First-principles data

Crystal; Symmetry; Case; Theory; Remark; Result; experiment
NiCuAl2; Cmme; -; r²SCAN+rVV10; -; density of states within about 0.2 eV of the Fermi level 0.292 states/eV per atom; -
monoclinic lead vanadium oxide PbVO3; P21/m, No. 11; spins antiparallel between neighbouring (010) planes; r²SCAN; -; volume 15 Å³ per atom; PbVO3 (P4mm): volume 13.53 Å³/atom (300 K, diffraction)
tetragonal europium strontium titanium oxide EuSrTi2O6; I-42m, No. 121; external pressure of 4 GPa; HSE12s; -; largest spin moment on one atom 6.711 μB; -
tetragonal scandium chromium iron carbide ScCrFe2C; P4/mmm, No. 123; -; PBEsol; doubtful; volume 11 Å³ per atom; -